1. monoclinic Y3Ga3In2N8 (yttrium gallium indium nitride) in P2/m: DD-RSH-CAM computed band-gap energy 2.22 eV
2. orthorhombic C2H2N2S2 in Pbca, pressurized to 1.5 GPa: HSE06+D3(BJ) computed band-gap energy 3.75 eV
3. orthorhombic LiC2N3 in Cmcm: rVV10 computed band-gap energy 3.81 eV
4. triclinic C16H11ClO in P1, uniaxial [010] strain of +2.25%: HSE06+D3(BJ) computed band-gap energy 3.10 eV
5. trigonal NaCrSe2 (sodium chromium selenide) in P-3m1, pressurized to 1.5 GPa: DSH computed band-gap energy 1.89 eV
6. tetragonal Ta-Pt compound Ta7Pt in I4/mmm: optB88-vdW computed band-gap energy 0.00 eV
7. HfTi3O8 in Cm, -1% biaxial strain in the (100) plane: DFT-PBEsol computed band-gap energy 2.36 eV
8. tetragonal Ni5GaAs (nickel gallium arsenide) in P4/mmm, at the lattice parameters of Ni5MgAs: DFT-r2SCAN computed band-gap energy 0.00 eV
9. D1a WNi4, +3% biaxial (110) strain at constant perpendicular cell length: DFT-r2SCAN computed band-gap energy 0.00 eV
10. rhombohedral Cr-Mo-Sn compound Cr3Mo3Sn2 in R-3, at the lattice parameters of V3Mo3Sn2: DFT-r2SCAN computed band-gap energy 0.00 eV
11. Ca3CoO in Pm-3m: DFT-HSE06 computed band-gap energy 0.00 eV
12. tetragonal ScCr4C4 (scandium chromium carbide) in I4/m, pressurized to 6 GPa: DFT (LDA) computed band-gap energy 0.00 eV
13. monoclinic Cu-Au-Sn compound Cu5Au5Sn2 in P2, pressurized to 7.5 GPa: DFT-r2SCAN computed band-gap energy 0.00 eV
14. CdSe in P42/mnm, +1.5% biaxial strain in the (100) plane: DFT-HSE06 computed band-gap energy 1.58 eV [measured: unstrained CdSe (phase not stated): band gap = 1.8 eV (bulk value)]
15. VPt3Se4Te4 in P3m1, no spin: HSE06+D3(BJ) computed band-gap energy 0.00 eV
16. monoclinic Zr-Al compound ZrAl6 in C2/m, at the lattice parameters of TiAl6: DFT-HSE06 computed band-gap energy 0.00 eV
17. monoclinic CsTiSe2 (cesium titanium selenide) in C2/c, (100) in-plane biaxial strain of -3%: LAK computed band-gap energy 1.05 eV
18. β-indium monoselenide in P63/mmc, shear strain of +1.12% between the [11-20] and [1-100] directions: GLLB-SC computed band-gap energy 1.17 eV [measured: InSe (P63/mmc): band gap = 1.34 eV (as the energy of the lowest free exciton, at 17 K, by optical absorption, on a single crystal)]
19. MnSe2 in P-3m1: rev-vdW-DF2 computed band-gap energy 0.00 eV
20. rhombohedral ordered Cs2.5Li0.5Sb0.5As0.5 in R3m: DFT-HSE06 computed band-gap energy 1.22 eV
21. monoclinic C10H8BrN3O2 in P21/m: GW (G₀W₀@r2SCAN) computed band-gap energy 4.89 eV
22. rhombohedral CaMnF6 (calcium manganese fluoride) in R-3: DFT-r2SCAN computed band-gap energy 3.43 eV
23. triclinic ordered Al2SiSe0.5S0.5 in P1: WC (remark: doubtful: the gap is so narrow that the bands may be crossed or inverted) computed band-gap energy 0.08 eV
24. CsSnBr3 in P4/mbm: DFT-r2SCAN computed band-gap energy 0.83 eV